DFT results

compound & space group & system & method & calculated VBM–CBM gap [eV] & experiment \\
\hline
NbCrN & P4/nmm & (110) surface, 6.4 Å film & HSE06 & 0.00 & - \\
Zr5Ru4Ni & P4/mmm & (110) surface, 9.1 Å film & HISS & 0.00 & - \\
Sn2Cu4Hf4Si2AsP3 & #42 & - & r²SCAN & 0.00 & - \\
intermetallic TiTa4Mo & #2 & - & LDA & 0.00 & - \\
vanadium nickel phosphide (V4Ni2P3) & - & thin film exposing the (010) face, t_film ≈ 10 Å, surface ∥ parent {10-10}_hex, Ta replacing the outermost V & HSE06 & 0.00 & - \\
PdSbF6 & Fm-3m & (001) surface, 8.3 Å film & HSE06 & 0.00 & - \\
Mg4Rh5Zn & P4/mmm & - & PBEsol & 0.00 & - \\
trirutile-type Bi2MgO6 & - & (001) surface plane, t_film = 9.8 Å & HSE06 & 1.93 & bulk Bi2MgO6 (trirutile, P42/mnm): band gap = 1.66 eV (powder, UV-Vis diffuse reflectance) \\